Y2MgCu2 (P4/mbm)
functional: r2SCAN
thermal expansion coefficient along the a axis at 300 K: 7.6 ppm/°C
linear thermal expansion coefficient α_b at 300 K: 7.6 ppm/°C
c-axis CTE at 300 K: 26.0 ppm/°C

L-Mg₂NF
functional: r2SCAN
thermal expansion coefficient along the a axis at 300 K: 13.3 ppm/°C
linear thermal expansion coefficient α_b at 300 K: 13.3 ppm/°C
c-axis CTE at 300 K: 5.5 ppm/°C

ordered Mg₀.₇₅Cd₀.₂₅O (#31)
functional: r2SCAN
thermal expansion coefficient along the a axis at 300 K: 7.1 ppm/°C
linear thermal expansion coefficient α_b at 300 K: 6.1 ppm/°C
c-axis CTE at 300 K: 1.7 ppm/°C

Ta (#113)
functional: r2SCAN
thermal expansion coefficient along the a axis at 300 K: 3.9 ppm/°C
linear thermal expansion coefficient α_b at 300 K: 3.9 ppm/°C
c-axis CTE at 300 K: 8.2 ppm/°C
experiment: Ta (β, P-421m): linear thermal expansion coefficient = 6 10⁻⁶/K (film)

wurtzite AlN
functional: r2SCAN
thermal expansion coefficient along the a axis at 300 K: 3.4 ppm/°C
linear thermal expansion coefficient α_b at 300 K: 3.4 ppm/°C
c-axis CTE at 300 K: 2.6 ppm/°C
experiment: linear thermal expansion coefficient = 3.042 10⁻⁶/K (in the basal plane, 300 K, handbook value), linear thermal expansion coefficient = 4.2 10⁻⁶/K (along c, 293 to 1073 K)

ZrCuSi (Pnma)
functional: r2SCAN
thermal expansion coefficient along the a axis at 300 K: 10.5 ppm/°C
linear thermal expansion coefficient α_b at 300 K: 6.8 ppm/°C
c-axis CTE at 300 K: 11.0 ppm/°C

Al₃Ir (#194)
functional: r2SCAN
thermal expansion coefficient along the a axis at 300 K: 9.2 ppm/°C
linear thermal expansion coefficient α_b at 300 K: 9.2 ppm/°C
c-axis CTE at 300 K: 7.2 ppm/°C

Zn3(BO3)(PO4) (Cm)
functional: r2SCAN
thermal expansion coefficient along the a axis at 300 K: 5.0 ppm/°C
linear thermal expansion coefficient α_b at 300 K: 10.2 ppm/°C
c-axis CTE at 300 K: 5.7 ppm/°C

tetradymite-type Bi₂Te₂Se (#166)
functional: r2SCAN+rVV10
thermal expansion coefficient along the a axis at 300 K: 13.4 ppm/°C
linear thermal expansion coefficient α_b at 300 K: 13.4 ppm/°C
c-axis CTE at 300 K: 13.1 ppm/°C

FeTaSi (#62)
functional: r2SCAN
thermal expansion coefficient along the a axis at 300 K: 5.3 ppm/°C
linear thermal expansion coefficient α_b at 300 K: 11.7 ppm/°C
c-axis CTE at 300 K: 3.7 ppm/°C

MoO3-II (P21/m)
functional: r2SCAN+rVV10
thermal expansion coefficient along the a axis at 300 K: 3.0 ppm/°C
linear thermal expansion coefficient α_b at 300 K: -1.2 ppm/°C
c-axis CTE at 300 K: 44.0 ppm/°C

Ti₂CN (#123)
functional: r2SCAN
thermal expansion coefficient along the a axis at 300 K: 7.0 ppm/°C
linear thermal expansion coefficient α_b at 300 K: 7.0 ppm/°C
c-axis CTE at 300 K: 6.6 ppm/°C
experiment: TiC0.5N0.5 (alloy, Fm-3m): linear thermal expansion coefficient = 8.8 10⁻⁶/K (298 to 1273 K, high-temperature powder XRD)

lonsdaleite Si
functional: r2SCAN
thermal expansion coefficient along the a axis at 300 K: 2.7 ppm/°C
linear thermal expansion coefficient α_b at 300 K: 2.7 ppm/°C
c-axis CTE at 300 K: 2.9 ppm/°C
experiment: Si (Fd-3m): linear thermal expansion coefficient = 2.6 10⁻⁶/K (substrate); Si (phase not stated): linear thermal expansion coefficient = 2.6 10⁻⁶/K (thermally oxidized Si substrate)

GaZr₂ (#140)
functional: r2SCAN
thermal expansion coefficient along the a axis at 300 K: 6.3 ppm/°C
linear thermal expansion coefficient α_b at 300 K: 6.3 ppm/°C
c-axis CTE at 300 K: 15.2 ppm/°C

LaGe (#63)
functional: r2SCAN
thermal expansion coefficient along the a axis at 300 K: -7.1 ppm/°C
linear thermal expansion coefficient α_b at 300 K: 37.0 ppm/°C
c-axis CTE at 300 K: 12.2 ppm/°C

Nb₄CrS₈ (#194)
functional: r2SCAN
thermal expansion coefficient along the a axis at 300 K: 6.7 ppm/°C
linear thermal expansion coefficient α_b at 300 K: 6.7 ppm/°C
c-axis CTE at 300 K: 13.2 ppm/°C

ZnSeO3 (Pbca)
functional: r2SCAN
thermal expansion coefficient along the a axis at 300 K: 27.0 ppm/°C
linear thermal expansion coefficient α_b at 300 K: -6.7 ppm/°C
c-axis CTE at 300 K: 16.5 ppm/°C

VGe₂ (#180)
functional: r2SCAN
thermal expansion coefficient along the a axis at 300 K: 13.2 ppm/°C
linear thermal expansion coefficient α_b at 300 K: 13.2 ppm/°C
c-axis CTE at 300 K: 10.1 ppm/°C

In₃Au₃Sr (#59)
functional: r2SCAN
thermal expansion coefficient along the a axis at 300 K: 22.0 ppm/°C
linear thermal expansion coefficient α_b at 300 K: 21.0 ppm/°C
c-axis CTE at 300 K: 11.9 ppm/°C

Hf2Si (I4/mcm)
functional: r2SCAN
thermal expansion coefficient along the a axis at 300 K: 5.3 ppm/°C
linear thermal expansion coefficient α_b at 300 K: 5.3 ppm/°C
c-axis CTE at 300 K: 10.1 ppm/°C

Al₅Ni₂Zr (#139)
functional: r2SCAN
thermal expansion coefficient along the a axis at 300 K: 11.4 ppm/°C
linear thermal expansion coefficient α_b at 300 K: 11.4 ppm/°C
c-axis CTE at 300 K: 9.0 ppm/°C

monoclinic TiBa₂O₄
functional: r2SCAN
thermal expansion coefficient along the a axis at 300 K: 3.8 ppm/°C
linear thermal expansion coefficient α_b at 300 K: 11.8 ppm/°C
c-axis CTE at 300 K: 26.0 ppm/°C

Mn₅B₃ (#140)
functional: r2SCAN
thermal expansion coefficient along the a axis at 300 K: 9.3 ppm/°C
linear thermal expansion coefficient α_b at 300 K: 9.3 ppm/°C
c-axis CTE at 300 K: 11.6 ppm/°C

BaTeS₃ (#62)
functional: r2SCAN+rVV10
thermal expansion coefficient along the a axis at 300 K: 30.0 ppm/°C
linear thermal expansion coefficient α_b at 300 K: 17.5 ppm/°C
c-axis CTE at 300 K: 13.0 ppm/°C